First-principles data

anisotropic Eliashberg theory in r2SCAN gives Mo2B [No. 63] (spin-orbit: if heavy) a superconducting temperature by anisotropic Eliashberg theory in r2SCAN, with any correction for spin-orbit coupling of 0.5 K.
r2SCAN predicts that the (110) surface of TmH2 [Fm-3m] has a work function of 2.10 eV.
r2SCAN predicts that K3Y2ScS6 [No. 12] (remark: without LO-TO splitting) has a highest zone-center phonon of 292 cm⁻¹.
Experiment gives K2Ti4O9 (C2/m) a band gap of 3.54 eV (optical absorption edge). r2SCAN+U gives K2Ti4O9 [C2/m] a calculated least direct gap of 3.78 eV.
PBEsol gives Hf2NH2 [P-3m1] a formation energy of -1.10 eV per atom.
When Sr2SnO4 (Cmce) is measured, the optical gap is 4.6 eV (roughly, at an unstated temperature, by optical absorption). HSE06 predicts that Sr2SnO4 [No. 64] has a calculated least direct gap of 4.72 eV.
HSE06 gives Mg2HgCdS4 [No. 31] a calculated band gap of 2.69 eV.
Experimentally, InGaO3 (β-Ga2O3 type, C2/m) has a band gap of 3.3 eV (approximate). HSE06 gives InGaO3 [R3c] a calculated band gap of 3.43 eV.
r2SCAN+U gives Hg-1234 (Ba2Ca3Cu4HgO10) a formation energy of -1.99 eV per atom.
r2SCAN gives the (311) surface of MgAuZn2 [F-43m] (remark: perhaps lowered by a distortion) a surface energy of 0.72 J/m².
r2SCAN predicts that the (010) surface of Be5O5H [Cm] has a surface energy of 0.74 J/m².
HSE06 gives InGa3N4 [No. 121] a formation energy of -0.36 eV per atom.
r2SCAN gives LiBa2C3F [P4/mbm] a shear modulus of 31 GPa and a Young's modulus of 80 GPa.
r2SCAN predicts that Mg8Ti3TaCO7N4 [No. 156] has a density of 5.05 g/cm³, an energy above competing phases of 30 meV/atom, a cohesive energy of 5.79 eV/atom and a states at Fermi level of 0.13 per eV per atom.
r2SCAN predicts that TiRuSi [No. 62] has a formation energy of -0.87 eV per atom.
r2SCAN+U predicts that LiNiO2 [No. 12] has a shear modulus of 89 GPa and a Young's modulus of 219 GPa.
HSE06+D3 gives InSnAsSe [No. 160] a calculated least direct gap of 0.67 eV, a density of 5.49 g/cm³ and an energy above competing phases of 111 meV/atom.
r2SCAN+rVV10 predicts that GeIr2S3 [P21] has a density of 9.75 g/cm³, an energy above competing phases of 10 meV/atom, a cohesive energy of 5.29 eV/atom and a states at Fermi level of 0.08 per eV per atom.
r2SCAN gives GaAsHCl [No. 156] a calculated Kane energy of the transition across the least direct gap of 11.95 eV.
r2SCAN predicts that LiBiS2 [No. 62] has a volume of 23.7 Å³ per atom.
r2SCAN with the gap of HSE06, with independent particles predicts that TiSi3C4 [P3m1] has a film's extinction coefficient k at 532 nm of 0.25 and a film's refractive index n at 532 nm of 3.46.
Boltzmann equation in PET-MAD, on a structure that the potential relaxed and DFT didn't predicts that GeSi2 [No. 51] (temperature: 300) has a share of the lattice thermal conductivity that is tunnelling between modes at 300 K by the Boltzmann equation in a learned potential of 0.35 %, a share of the heat-carrying phonons' scattering that is by four-phonon collisions at 300 K by the Boltzmann equation in a learned potential of 5.7 %, a free path beyond which half of the heat is carried at 300 K by the Boltzmann equation in a learned potential of 238.1 nm, a lattice thermal conductivity along a at 300 K by the Boltzmann equation in a learned potential of 53.65 W/(m K), a lattice thermal conductivity along b at 300 K by the Boltzmann equation in a learned potential of 52.19 W/(m K) and a lattice thermal conductivity along c at 300 K by the Boltzmann equation in a learned potential of 22.74 W/(m K).
r2SCAN gives the (101) surface of MgPdSn [Pnma] a work function of 3.78 eV.
r2SCAN+U gives Sc2MoO6 [No. 13] a bulk modulus of 184 GPa.
Boltzmann equation in the hybrid HSE06 gives BaZn2Ga2N4 [No. 84] (temperature: 300) a mean lattice thermal conductivity at 300 K by the Boltzmann equation in HSE06 of 6.57 W/(m K), a lattice thermal conductivity in HSE06 at 300 K in the worst direction of 4.87 W/(m K), a ratio of the lattice thermal conductivity in HSE06 at 300 K in the best direction to that in the worst of 2, a mean width of the phonons, as a share of their frequency, in HSE06 at 300 K of 1.3 % and a share of the lattice thermal conductivity that is tunnelling between modes at 300 K by the Boltzmann equation in HSE06 of 4.00 %.
r2SCAN+rVV10 predicts that LaYIn2Bi2Sb2 [Pm] has a magnetic moment of 0.00 μB per atom.
r2SCAN predicts that HoNbO3 [No. 46] has an energy above competing phases of -38 meV/atom.
HSE06+D3 gives CuGe2BP4 [No. 121] a formation energy of -0.18 eV per atom.
r2SCAN+U predicts that BiFeO3 [Pna21] has a shear modulus of 42.6 GPa and a Young's modulus of 107 GPa.
r2SCAN predicts that RaPbF6 [R-3] has a formation energy of -2.95 eV per atom.
As measured, W3Si (Pm-3n) has a band gap of 0 eV (A15, a metal, no gap). r2SCAN gives A15 W3Si a calculated band gap of 0.00 eV.
r2SCAN predicts that chalcopyrite BeSiN2 (carriers: holes, per-atom: 0.1) has a superconducting temperature with 0.1 holes per atom in r2SCAN of 28.9 K, a superconducting temperature by anisotropic theory with 0.1 holes per atom in r2SCAN of 30.9 K, an electron-phonon coupling λ with 0.1 holes per atom in r2SCAN of 0.81 and a logarithmic mean energy of the phonons that couple with 0.1 holes per atom in r2SCAN of 52.9 meV.